DFT results

TiSnS4 in Imma, (110) surface, 7.5 Å film | r2SCAN meta-GGA | calculated direct gap Eg,dir: 0.888 eV
(110)-oriented Ba2 O8 Sn3 surface in C2/m, monoclinic, 17.1 Å film | HSE06 hybrid DFT | calculated direct gap Eg,dir: 3.696 eV
(100)-oriented Li2 S4 Si1 Zn1 surface in I-4, tetragonal, 8.3 Å film | r2SCAN+D4 | calculated direct gap Eg,dir: 3.684 eV
(100)-oriented Mg1 S2 Te1 Zn2 surface in Imm2, orthorhombic, 10.0 Å film | rev-vdW-DF2 | calculated direct gap Eg,dir: 1.543 eV
Al1 Ga2 Li3 O6 in Cm, monoclinic | HSE12 | calculated direct gap Eg,dir: 3.316 eV
Ag2 K1 P1 Se4 in I-42m, tetragonal | HSE06 hybrid DFT | calculated direct gap Eg,dir: 2.059 eV | hole effective mass mh* harmonically averaged over directions: 0.520 m0
(010)-oriented Al1 In2 Sb3 surface in Imm2, orthorhombic, 6.8 Å film | DFT (PBEsol) (remark: doubtful: the gap is so narrow that the bands may be crossed or inverted) | calculated direct gap Eg,dir: 0.720 eV
(010)-oriented Al2 As1 In3 P4 surface in Imm2, orthorhombic, 6.1 Å film | HSE06 hybrid DFT | calculated direct gap Eg,dir: 1.378 eV
(100)-oriented As2 In3 P1 surface in I-4m2, tetragonal, 6.4 Å film | HSE06 hybrid DFT | calculated direct gap Eg,dir: 1.593 eV; vs expt.: bulk As2 In3 P1 (alloy, F-43m): band gap 0.7 eV (0 K, transmission edge and photoluminescence)
(10-10)-oriented alpha-uranium(VI) oxide surface in P-3m1, trigonal, 19.5 Å film | HISS+SOC | calculated direct gap Eg,dir: 3.514 eV; vs expt.: bulk UO3 (P21): band gap 2.17 eV (experimental value quoted from Idriss)
(11-20)-oriented C4 Mo2 Si1 Ti1 surface in P3m1, trigonal, 8.3 Å film | r2SCAN+SOC (remark: doubtful: the gap is so narrow that the bands may be crossed or inverted) | calculated direct gap Eg,dir: 0.144 eV
(010)-oriented O1 S2 Yb2 surface in P2_1/c, monoclinic, 10.0 Å film | r2SCAN meta-GGA (remark: 4f levels left out) | calculated direct gap Eg,dir: 2.770 eV
(100)-oriented Br1 Cl2 Li1 Mg1 surface in P2_1/m, monoclinic, 12.5 Å film | rVV10 | calculated direct gap Eg,dir: 4.371 eV
(001)-oriented Cs1 K1 O1 surface in C2/m, monoclinic, 13.5 Å film | HISS+SOC | calculated direct gap Eg,dir: 1.883 eV
LiCl2 in P-1 | DFT (PBEsol) | calculated direct gap Eg,dir: 2.580 eV
cadmium germanium nitride (CdGeN2) in I-42d, tetragonal, (110) facet, 8.6 Å film | HSE06 hybrid DFT | calculated direct gap Eg,dir: 2.112 eV